Compound	Symmetry	System	Method	Remark	Result	measured
Ag1 Au1 In1	F4̄3m	Sn_In, 1 in 8	DFT (PBEsol)	-	substitutional energy -0.06 eV	-
Bi2 Ge1 Te4	R3m	freestanding sheet, 2 layers	rev-vdW-DF2	doubtful	WF 5.45 eV	-
wurtzite CdS (101̄0)	P6₃mc	14.3 Å film	PBE+D3(BJ)	-	calculated band gap 1.56 eV	bulk CdS (greenockite, P63mc): band gap = 2.4 eV
Sr2FeO3Cl	P4/nmm	-	DFT (PBE)	-	max. atomic spin moment m_s 3.600 μB	ordered moment = 3.93 μB (for Fe, at 4 K, by neutron diffraction, on a powder)
MnBi2Te4	R-3m	-	PBE+D3(BJ)	-	E_f -0.21 eV atom⁻¹	-
ordered Cd₀.₅Zn₀.₅Cl₂	C2/m	freestanding sheet, 1 layer	PBE+D3(BJ)	-	E_vac − E_CBM 3.74 eV	-
brookite (TiO₂)	-	(010) surface, 9.2 Å film	HSE06 hybrid DFT	-	calculated band gap 4.12 eV	bulk TiO2 (brookite, Pbca): band gap = 3.2 eV
6H-ZnS	P63mc	Cu substituting for Zn (site 2 of 3), 1 in 18	PET-OMat-S (machine-learned potential)	-	substitutional energy 1.53 eV	-